ordered NaBa0.5Sr0.25Ca0.25Bi in C2/m was studied in DD-RSH-CAM, where its calculated smallest direct gap equals 0.459 eV. Within HSE06+D3, Ga2TeSe4 in C2/m is found to have a calculated smallest direct gap of 2.035 eV and a hole mass (harmonic mean over directions) of 0.557 m_e. Within rMS-RPBEl, Sn3Ge2Si7 in P3m1 (+2% equibiaxial strain in (11-20), other strain components zero) is found to have a calculated smallest direct gap of 0.251 eV. Within hybrid DFT (HSE06), Ta2O5 in Pmmn (+1% uniaxial strain along [100]) is found to have a calculated smallest direct gap of 4.075 eV. In experiments on unstrained Ta2O5 (Amm2), the band gap is 4.0 eV (powder, diffuse reflectance). Mg2Hg2S3Se in Cmm2 (on the lattice of Mg2Cd2S3Se) was studied in B1WC, where its calculated smallest direct gap equals 1.873 eV. Ba2SrWO6 in C2/m (under biaxial strain of +0.75% in the (010) plane) was studied in r2SCAN+rVV10, where its calculated smallest direct gap equals 3.349 eV. LiAgB2S4 in I-4 ([110]–[001] shear strain: +3.38%) was studied in DFT-PBEsol, where its calculated smallest direct gap equals 2.303 eV. Within PBE0, orthorhombic tritantalum pentanitride ([001]–[010] shear strain: +2.25%) is found to have a calculated smallest direct gap of 3.090 eV. Within hybrid DFT (HSE06), GeSi4C4Sn in I-4 is found to have a calculated smallest direct gap of 1.901 eV. BeHgGe2P4 in I-4 was studied in hybrid DFT (HSE06), where its calculated smallest direct gap equals 1.894 eV. ordered Y3Sc0.5In0.5N4 in P2/m (under uniaxial strain of +0.8% in the [100] direction) was studied in TM, where its calculated smallest direct gap equals 0.530 eV. InGa6N7 in R3m (-1.5% strain along [1-100], no Poisson relaxation) was studied in DFT (r2SCAN), where its calculated smallest direct gap equals 1.031 eV.